Simulation summary

ZnSiPAs (space group Cc), (010) surface, 7.7 Å thick layer; HSE06@PBE; computed band gap 1.42 eV
NaAgClBr (space group R3m), (11-20) surface, 8.3 Å film; HSE06; computed band gap 3.77 eV
wurtzite zinc telluride, (10-10) surface, 7.5 Å thick layer; PBE0@PBE; computed band gap 3.26 eV; vs lab value: ZnTe (P63mc): band gap = 2.3 eV (nanostructure, micro-photoluminescence of single nanowires at room temperature)
Cu2ClBr (space group Pmc21), (010) surface, 19.8 Å thick layer; PBEsol; computed band gap 0.80 eV
BN (space group F-43m), (110) surface, 16.7 Å film; non-SCC DFTB+LJ (tight binding); computed band gap 3.66 eV; vs lab value: bulk BN (zincblende, F-43m): band gap = 6.4 eV (300 K, indirect)
HgZnS2 (space group R3m), (11-20) surface, 7.9 Å thick layer; HSE06@PBE; computed band gap 2.34 eV
wurtzite boron phosphide, (11-20) surface, 4.8 Å thick layer; LAK; computed band gap 0.55 eV; vs lab value: bulk BP (F-43m): band gap = 2.1 eV (indirect)
B3NP2 (space group Imm2), (100) surface, 4.5 Å film; HSE06; computed band gap 0.00 eV
chromium tribromide, 2D sheet; HSE06; computed band gap 3.08 eV
K4ZnAs2 (space group R-3m); PBEsol; computed band gap 0.78 eV
α-HgI2 (space group P42/nmc); HSE06; computed band gap 1.97 eV; vs lab value: band gap = 2.13 eV (tetragonal, 298 K)
demicheleite-(I) (bismuth sulfoiodide) (space group Pnma); PBE0@PBE; computed band gap 3.34 eV; vs lab value: optical gap = 1.58 eV (light polarised E perpendicular to c)